Q: What does r2SCAN+D3(BJ)-ATM give for Mg2Zn3Se5 in I4/mmm, #139?
A: The electronic density of states near the Fermi level (within about 0.2 eV) is 0.133 states/eV per atom.

Q: What does HSE06 hybrid DFT give for TaMoW6 in P4/mmm, #123 (remark: doubtful: it includes the strain energy of another functional's geometry)?
A: The enthalpy of formation is -0.06 eV atom⁻¹.

Task: estimate the HSE06 hybrid DFT result for Cs2FCl in R-3m, #166.
Answer: calculated VBM–CBM gap 6.35 eV

Task: estimate the HSE06+D3(BJ) result for cinnabar (mercuric sulfide) ((11-20) in-plane biaxial strain of +1.6%).
Answer: lowest zone-center optical phonon frequency (negative if imaginary) 32.05 1/cm

Task: estimate the r2SCAN0 result for KGdTe2 in R-3m, #166.
Answer: total magnetic moment per atom 1.75 μB/atom

Task: estimate the DFT (PBEsol) result for Ga4P2AsSb in I-4, #82.
Answer: aggregate shear-wave velocity V_S 2.985 km/s and Debye characteristic temperature from elastic data 348.6 K

Task: estimate the DFT-LDA result for Ag2ScGe in P4/mmm, #123.
Answer: electronic density of states near the Fermi level (within about 0.2 eV) 0.564 states/eV per atom, arithmetic mean of the Voigt and Reuss shear moduli 35.31 GPa, E_VRH 95.62 GPa, elastic tensor component C11 146.0 GPa, elastic tensor component C12 114.5 GPa and elastic tensor component C13 86.72 GPa

Q: What does HSE06+D3(BJ) give for PtZr3SSe7 in P3m1, #156?
A: The calculated VBM–CBM gap is 0.21 eV.

Task: estimate the TM result for TiZr2S2Se4 in C2/m, #12 ((010) in-plane biaxial strain of +0.75%).
Answer: calculated VBM–CBM gap 0.26 eV

Q: What does SCAN give for MgCdGe2As4 in I-4, #82 (at p = 3 GPa)?
A: The calculated minimum direct band gap is 0.858 eV.

Q: What does HSE06 hybrid DFT give for La3Tl3S3Te2Se in Cm, #8?
A: The D_calc is 6.114 g/cc, the ⟨d_NN⟩ is 3.050 Å, the lattice constant a is 7.658 Å, the cell parameter along the b axis is 13.27 Å, the c is 8.219 Å and the conventional unit cell angle β is 108.2 deg.

Task: estimate the vdW-DF-cx result for Li2YLuSeS3 in Pm, #6.
Answer: volume 20.1 A^3/atom

Task: estimate the DFT (PBEsol) result for Pb2GeSiO8 in C2/m, #12.
Answer: arithmetic mean of the Voigt and Reuss shear moduli 77.62 GPa, E_VRH 203.1 GPa, ν_H 0.308, longitudinal acoustic velocity (polycrystalline average) 5.944 km/s, aggregate shear-wave velocity V_S 3.131 km/s and Debye characteristic temperature from elastic data 465.3 K

Task: estimate the HSE06 hybrid DFT result for LuAlTa2O8 in P2/m, #10.
Answer: D_calc 8.307 g/cc, ⟨d_NN⟩ 1.966 Å, lattice constant a 4.672 Å, cell parameter along the b axis 3.104 Å, c 9.539 Å and conventional unit cell angle β 90.90 deg

Task: estimate the DFT (PBEsol) result for MgSc2Cd in P4/mmm (on the lattice of MgSc2In).
Answer: electronic density of states near the Fermi level (within about 0.2 eV) 1.132 states/eV per atom, average band velocity magnitude at E_F 2.921 10⁵ m/s, direction-averaged Drude plasma frequency 3.949 eV, ab-plane unscreened plasma frequency 4.065 eV, Drude ħω_p (c-axis component) 3.706 eV and ρ_0λ averaged over transport directions 12.30 10⁻¹⁶ Ω m²

Task: estimate the PET-OMAD-S (machine-learned potential) result for HfZr2Pt3Sn3 in Amm2, #38.
Answer: enthalpy of formation -0.85 eV atom⁻¹

Task: estimate the vdW-DF2 result for TaBSe in R-3m, #166.
Answer: electronic density of states near the Fermi level (within about 0.2 eV) 0.190 states/eV per atom

Q: What does r2SCAN meta-GGA give for BaZnF4 (barium zinc fluoride) in Cmcm, #63?
A: The volume is 14.5 A^3/atom.
In the lab, BaZnF4 (Cmc21) shows a volume of 14.79 Å³/atom (10 K, diffraction).

Q: What does HSE06 hybrid DFT give for AuBiF4 in I41/amd, #141?
A: The average electron effective mass is 1.71 mₑ.

Task: estimate the SG4 result for TaMoSi3C5 in R3m, #160.
Answer: enthalpy of formation 0.13 eV atom⁻¹

Task: estimate the DFT (PBEsol) result for Sc3Rh2 in P-3m1, #164.
Answer: lowest zone-center optical phonon frequency (negative if imaginary) 130.9 1/cm

Task: estimate the r2SCAN+D3(BJ) result for zincblende cadmium(II) sulfide in F-43m, #216.
Answer: calculated minimum direct band gap 1.550 eV
Experimentally, it has a band gap of 2.4 eV (zincblende, 300 K, direct).

Task: estimate the HSE06 hybrid DFT result for BeZnSe2 in R-3m, #166 (remark: without LO-TO splitting).
Answer: highest optical phonon frequency at Γ 369 1/cm

Q: What does HSE06 hybrid DFT give for Cs2NaAlBr6 in Fm-3m, #225?
A: The calculated VBM–CBM gap is 3.78 eV.